evGW0@r²SCAN predicts that beryllium telluride (space group P42/mnm) has a theoretical band gap of 3.12 eV. In the lab, BeTe (zincblende, F-43m) shows a band gap of 2.7 eV.
rSCAN gives Li2PtIn (space group F-43m) an electronic density of states near the Fermi level (within about 0.2 eV) of 0.340 states/eV per atom and a mean Fermi speed of 9.228 10⁵ m/s.
SevenNet-0 (machine-learned potential) gives LaYPd2 (space group Amm2) a VRH shear modulus G of 12.66 GPa, a VRH-averaged elastic modulus E of 35.86 GPa, a Hill-averaged Poisson ratio of 0.416, a longitudinal wave speed c_L in a polycrystal of 3.410 km s⁻¹, an aggregate shear-wave velocity V_S of 1.294 km s⁻¹ and an elastic Debye temperature θ_D of 151.1 K.
HSE gives Pd3In2 (space group I4/mmm) (on the lattice of Pd3Al2) a theoretical band gap of 0.00 eV.
WC predicts that Ca2LaRuO6 (space group P-1) (on the lattice of Ba2LaRuO6) has a maximum atom-resolved spin moment of 1.940 μB.
GGA-PBEsol predicts that Na2YbCl4 (space group I4/mmm) (remark: without LO-TO splitting) has a highest phonon wavenumber at q = 0 (without LO–TO splitting) of 271 cm^-1.
GGA-PBEsol gives Zr3Ag2PdAl3 (space group P-62m) an electronic density of states near the Fermi level (within about 0.2 eV) of 0.522 states/eV per atom, a VRH shear modulus G of 61.80 GPa, a VRH-averaged elastic modulus E of 160.4 GPa, a second-order elastic constant C11 of 198.7 GPa, a second-order elastic constant C12 of 86.71 GPa and a second-order elastic constant C13 of 108.1 GPa.
v2-sregTM gives Hf2MoCu (space group Fm-3m) (on the lattice of Hf2MoPd) a theoretical band gap of 0.00 eV.